We ran LDA on a two-dimensional crystal of GeP (in-plane ε_xx = ε_yy = +1.5%) and found that its calculated band gap E_g is 1.53 eV.
We ran LDA on MnFePtNi (Cmmm) (at 4.5 GPa) and found that its calculated band gap E_g is 0.00 eV.
When tetragonal ordered Hf0.5Zr0.5O2 (P-4m2) is calculated with BLYP, the calculated band gap E_g is 4.15 eV.
We ran HSEsol on trigonal Sn5SiGe6 (P3m1) ((11-20) biaxial strain, ε = -1%) (remark: doubtful: the k-points may have missed a band edge, or a crossing of bands) and found that its calculated band gap E_g is 0.16 eV.
When monoclinic Mg5Al3 (C2) is calculated with r2SCAN, the calculated band gap E_g is 0.00 eV.
When cubic CsAu (Pm-3m) is calculated with WC, the calculated band gap E_g is 0.83 eV. Experiment gives it an optical gap of 2.6 eV (CsCl type, 298 K).
We ran LDA on Ba2SnPbO6 (P4/mmm) (at 2.5 GPa) and found that its calculated band gap E_g is 0.00 eV.
When monoclinic ordered Sb2S1.5Se1.5 (Pm) ([010] axis strained uniaxially by -0.5%) is calculated with PBE+D3(BJ), the calculated band gap E_g is 0.90 eV. Experimentally, Sb2S1.5Se1.5 (alloy, Pnma) has a band gap of 1.33 eV (nanostructure, optical absorption).
We ran r2SCAN on β-Si3N4 ([1-100] axis strained uniaxially by +1.2%) and found that its calculated band gap E_g is 5.04 eV. As measured, unstrained Si3N4 (amorphous) has a band gap of 5.0 eV (298 K).
We ran GW (G0W0 from LDA) on trigonal Mo2S2SeTe (P3m1) ((0001) biaxial strain, ε = +1.5%) (remark: doubtful) and found that its calculated band gap E_g is 0.75 eV.
When trigonal Ga4TeSeS2 (P3m1) is calculated with GW (G0W0 from PBE), the calculated band gap E_g is 1.08 eV.
When monoclinic Sn2GeSiN4 (Cm) is calculated with vdW-DF, the calculated band gap E_g is 0.77 eV.
When tetragonal ZrSi5N8 (I-4) (using the GeSi5N8 cell parameters) is calculated with GFN1-xTB (tight binding), the calculated band gap E_g is 1.88 eV.
When Cd3MnO4 (Pm-3m) is calculated with r2SCAN, the calculated band gap E_g is 0.18 eV.
When 2H-ZnSe is calculated with PBEsol, the calculated band gap E_g is 1.27 eV. When it is measured, the band gap is 2.79 eV (single crystal, 295 K, photoconductivity maximum).
We ran PBE on hexagonal ScTaSbP (P-6m2) ([1-100] axis strained uniaxially by -2.4%) and found that its calculated band gap E_g is 0.00 eV.
When hexagonal Zr6FeTe2 (P-62m) ((0001) biaxial strain, ε = -1.5%) is calculated with MS2, the calculated band gap E_g is 0.00 eV.
We ran r2SCAN on monoclinic YSc3Al2N6 (Cm) and found that its calculated band gap E_g is 1.01 eV.
When orthorhombic CoNi3Si8 (Pmmm) (under 5 GPa) is calculated with PBE, the calculated band gap E_g is 0.00 eV.
We ran LDA on MoSb2 (Pnnm) (on the lattice of CrSb2) and found that its calculated band gap E_g is 0.00 eV.
When rhombohedral ScBi2FeO6 (R3) ([0001] axis strained uniaxially by +0.75%) is calculated with HSEsol (remark: not the ground state), the calculated band gap E_g is 3.43 eV.
We ran PBEsol on cubic SrZrO3 (under 5 GPa) and found that its calculated band gap E_g is 3.26 eV.
When trigonal Ga2AlAs3 (P3m1) is calculated with PBEsol+D3(BJ), the calculated band gap E_g is 0.91 eV.
When trigonal VSn2S6 (P-3m1) (under 1 GPa) is calculated with r2SCAN, the calculated band gap E_g is 0.00 eV.